Calculated properties

PBE+D3(BJ) run on Ge2SiC [P3m1] finished: DOS near EF (about ±0.4 eV) = 0.153 states/eV per atom
PBE+D3(BJ) run on Nb2MoReS8 [Pmm2], Mo_Nb⁰ center (site 1 of 2), 24-atom simulation cell (remark: doubtful) finished: DOS near EF (about ±0.4 eV) = 0.143 states/eV per atom
DFT-LDA run on Ge2BiSb3Te8 [Pm], V_Te⁰ center (site 8 of 8), 28-site supercell, all Δμ = 0 relative to the elemental phases (remark: doubtful: it includes the strain energy of another functional's geometry) finished: formation energy E_f = 1.91 eV
WC run on CoFe, thin film exposing the (110) face, approximately 8 Å thick, with Pt on the outermost Fe sites finished: DOS near EF (about ±0.2 eV) = 1.052 states/eV per atom, electron spin polarization in an energy window around EF = -66.42 %, largest atomic spin magnetic moment = 2.804 μ_B
HSE06@PBE run on Mg6SiGe2 (001) surface [Immm], 20.2 Å thick film (remark: doubtful: the step to a band edge, which was taken from another method's bands, may not hold here) finished: computed direct band gap = 0.812 eV
revTPSS run on ordered ZrSe1.5S0.5 [Cm], 2D sheet, 2-layer slab (remark: doubtful) finished: E_vac − E_CBM = 5.35 eV
HSE03 run on Ga5PAs2Sb2 (11-20) surface [R3m], 6.2 Å thick film finished: E_vac − E_VBM = 5.23 eV
DFT-LDA run on FeI2 [P-3m1], 2D sheet, 4-layer slab finished: cleavage energy Ecl = 0.22 J m⁻²
PET-OMat-S (machine-learned potential) run on Sc2InGaAl2N6 [C2] finished: modulus of rigidity (Hill average) = 104.5 GPa, aggregate Young's modulus Y (VRH) = 265.0 GPa, highest phonon frequency at q = 0 for the cell used in the calculation = 669.5 cm-1, formation energy referenced to the Imm2 phases of ScInAlN3 and ScGaAlN3 = 9.199 meV/atom
DFT (PBE) run on Cs [P63/mmc], Ba_Cs center, 1 in every 36 substituted finished: DOS near EF (about ±0.4 eV) = 1.266 states/eV per atom
DFT (PBE) run on Au [Im-3m], Ag_Au center, 1 in every 32 substituted (remark: doubtful) finished: substitution energy E_sub = -0.13 eV
PET-OMat-S (machine-learned potential) run on ordered PbSe0.5Te0.5 [P-1], Sb_Se center, 1 in every 8 substituted finished: substitution energy E_sub = 1.58 eV
PBE+D4 run on BiSbTe3 [P21/m], 2D sheet, 2-layer slab finished: computed direct band gap = 0.493 eV
DFT-LDA run on D019 ZrNi3 [P63/mmc], V_Zr⁰ center, 24-atom simulation cell finished: DOS near EF (about ±0.4 eV) = 1.159 states/eV per atom
PET-OMat-S (machine-learned potential) run on FeCo2Pd2 [C2/m] finished: volume = 13.0 Å³/atom
SevenNet-0 (machine-learned potential) run on PdCrSb2 (10-10) surface [P-3m1], 7.1 Å thick film finished: surface energy γ = 0.56 J m⁻²
r2SCAN+D3(BJ) run on ordered In0.5Ga0.5Se [Cm], 2D sheet, 3-layer slab finished: average nearest-neighbour interatomic distance = 2.512 Å, thickness between the outermost atoms = 13.16 Å, average layer spacing d_avg = 4.989 Å
PBE+D3 run on ZnSe (110) surface, 11.9 Å thick film finished: E_vac − E_VBM = 5.85 eV; vs expt.: ionisation energy 6.82 eV ((110) face)
WC run on LiCoPO4 (100) surface [I-4], 11.9 Å thick film finished: E_vac − E_CBM = 5.13 eV
DFT-LDA run on Hf2TiN3 [Immm] (remark: doubtful: it includes the strain energy of another functional's geometry) finished: E_form = -2.12 eV per atom
DFT (PBEsol) run on BiSb5Se9, 2D sheet finished: E_form = -0.26 eV per atom
r2SCAN+rVV10 run on Nb2CN [Pm] finished: DOS near EF (about ±0.4 eV) = 0.345 states/eV per atom
DFT-LDA run on ZrTiSi4 [Amm2], (010) surface, 5.4 Å film (remark: doubtful: it includes the strain energy of another functional's geometry) finished: surface energy γ = 2.42 J m⁻²
optB88-vdW run on MgZnPI (11-20) surface [P3m1], 6.4 Å thick film (remark: doubtful: it includes the strain energy of another functional's geometry) finished: surface energy γ = 0.52 J m⁻²